Simulation summary

Ge5 Si1 Sn2 [P3m1], -3% [0001] uniaxial strain / PET-OMat-S (machine-learned potential) (remark: without LO-TO splitting) / ω<sub>max</sub>(Γ) 377 cm⁻¹
Mo1 Nb1 Rh1 Ta1 [F-43m] / r2SCAN / lattice parameter a 6.382 Å / density 12.08 g/cm^3 / mean NN distance 2.764 Å
O6 Sc1 Y3 [R-3], +2% [11-20] uniaxial strain / PBEsol / lowest zone-centre optic mode frequency (negative when imaginary) 102.3 cm⁻¹ / average high-frequency dielectric constant 4.199 / direction-averaged n(0) 2.049
Ga2 O5 Zn2 [R3m] / HSE12 / average electron effective mass 0.27 m_e
B4 Hf1 Ta1 [P6/mmm] / revTPSS / calculated energy gap 0.00 eV
hafnium molybdate (HfMo<sub>2</sub>O<sub>8</sub>) [P-3m1] / rVV10 (remark: doubtful: it relaxed to a cell whose proportions differ from the given one's by over 8%) / Γ-point frequency of the computational cell's topmost phonon branch 979.0 cm⁻¹
Ba1 Cl3 S3 Sr2 Tl3 [Cm], (001) biaxial strain, ε = -1% / AM05 / calculated minimum direct band gap 2.735 eV
Ir3CuAl4 [P4/mmm] / HSE06 / bulk modulus B<sub>0</sub> 212 GPa
Br4 Cu1 In1 [I-4] / HSE06 / calculated minimum direct band gap 2.677 eV / directionally averaged hole effective mass (harmonic mean) 1.982 m_e
Al1 Lu1 Mg1 O4 [Imma] / HSE06 / calculated minimum direct band gap 5.042 eV
Ga2Al3N5 [I4/mmm], at 2 GPa / PBEsol / atomic volume 8.7 A^3/atom
O6 Ru2 Sr1 [P-31m], applied [1-100]–[0001] shear of +2.25% / optB88-vdW / calculated energy gap 0.00 eV [experiment: unstrained O6 Ru2 Sr1 (P-31m): band gap 0.4 eV (single crystal, 10 K, Ru L3 RIXS)]
Co3 Ge1 Ir1 Si3 [R3] / N12 / atomic volume 11.7 A^3/atom
Ba2IrO4 [I4/mmm], -1% biaxial strain in the (110) plane / PET-MAD-S 1.6 (machine-learned potential) (remark: without LO-TO splitting) / ω<sub>max</sub>(Γ) 569 cm⁻¹
L12 PdAu<sub>3</sub> / PET-OMat-S (machine-learned potential) / relative energy E<sub>rel</sub> (reference: Pmm2 structure) -28.04 meV/atom
Ge1 Hf2 N1 [P6<sub>3</sub>/mmc] / optB88-vdW / lowest zone-centre optic mode frequency (negative when imaginary) 64.63 cm⁻¹